Simulation summary

rev-vdW-DF2 gives Li2TeCl6 [#163] a computed electronic band gap of 2.9 eV.
DFT (LDA) predicts that CO2 [P42/mnm] has a computed electronic band gap of 6.3 eV.
LC-ωPBE predicts that PbBPO5 [#154] has a computed electronic band gap of 11.4 eV.
DFT-HSE06 gives Au2Nb [#191] (-1.5% biaxial strain in the (11-20) plane) a computed electronic band gap of 0.0 eV.
TASK predicts that NaYbSe2 [P63/mmc] (remark: 4f levels left out) has a computed electronic band gap of 3.1 eV. Experiment gives NaYbSe2 (R-3m) a band gap of 1.9 eV (optical absorption).
PBEsol+D3(BJ) predicts that InZnLa [#186] has a computed electronic band gap of 0.0 eV.
MS-B86bl gives P2S2Se [Immm] a computed electronic band gap of 0.0 eV.
r2SCAN-L gives Al8Au [#139] (+1.5% biaxial strain in the (100) plane) a computed electronic band gap of 0.0 eV.